First-principles data

r2SCAN, from the optical spectrum predicts that Sc2Zr3N4 [C2/m, no. 12] has a conduction-electron plasma energy of 3.41 eV.
As measured, BaGe4O9 (hexagonal) has a density of 5.09 g/cm³. r2SCAN predicts that BaGe4O9 [P321] has a calculated density of 5.10 g/cm3, an energy relative to competing phases of -35 meV/atom and a cohesive energy (E_coh) of 5.18 eV atom⁻¹.
HSE06 gives LiDyW2O8 [P2/c, no. 13] a low-frequency dielectric constant of 15.2.
r2SCAN gives the V2ReC(10-10) surface [P63/mmc, no. 194] a work function φ of 4.66 eV.
In experiments on SiO2 (P42/mnm), the optical gap is 8.75 eV (single crystal, 290 K, optical absorption threshold). HSE06 gives SiO2 [P212121, no. 19] a theoretical minimum direct band gap of 7.50 eV.
r2SCAN+rVV10 gives NaAlF4 [Cmcm] a magnetic moment per atom of 0.00 μB/atom.
HSE06 gives CuIr2Te4 [Fd-3m, no. 227] a theoretical electronic band gap of 0.00 eV.
HSE06 gives Ba2InSbSe5 [Cmc21, no. 36] an enthalpy of formation of -1.32 eV atom⁻¹.